When cubic ordered Ta0.25Nb0.75 (space group #225) is calculated with PET-OMAD-S (machine-learned potential), the volume is 18 Å³/atom.
We ran DFT (PBEsol) on cubic Al2LiPt (space group #225) and found that its volume is 14 Å³/atom. As measured, it has a volume of 13.44 Å³/atom (diffraction).
When AlB2-type B2Mg is calculated with DFT (PBEsol), the volume is 9 Å³/atom. Experiment gives it a volume of 9.68 Å³/atom (diffraction).
We ran DFT (PBEsol) on 4H-Ge (space group P63/mmc) and found that its volume is 23 Å³/atom. Experimentally, Ge (Fd-3m) has a volume of 22.63 Å³/atom (298 K, diffraction).
We ran RPBE on orthorhombic BaSi (space group #63) and found that its volume is 33 Å³/atom. As measured, BaSi (Cmcm) has a volume of 30.97 Å³/atom (diffraction).
We ran DFT (PBE) on PdPt3 (space group Pm-3m) and found that its volume is 16 Å³/atom.
We ran revTPSS on α-Mg and found that its volume is 23 Å³/atom. Experimentally, it has a volume of 23.79 Å³/atom (diffraction).
When rock-salt BaSe (space group #225) (at a pressure of 1 GPa) is calculated with PET-OMat-S (machine-learned potential), the volume is 36 Å³/atom. Experimentally, BaSe (Fm-3m) at ambient pressure has a volume of 35.94 Å³/atom (diffraction).
We ran DFT (PBE) on cubic AlCu2Mo (space group #216) and found that its volume is 14 Å³/atom.
When RhSe2 (space group P42/mnm) is calculated with vdW-DF-cx, the volume is 20 Å³/atom. When RhSe2 (Pa-3) is measured, the volume is 17.84 Å³/atom (diffraction).
When B2 BrK is calculated with DFT-LDA, the volume is 28 Å³/atom. In the lab, BrK (Fm-3m) shows a volume of 35.69 Å³/atom (diffraction).
When gray tin (Sn) ((001) in-plane biaxial strain of +3%) is calculated with MACE-MPA-0 (machine-learned potential), the volume is 36 Å³/atom. In the lab, unstrained Sn (Fd-3m) shows a volume of 34.19 Å³/atom (diffraction).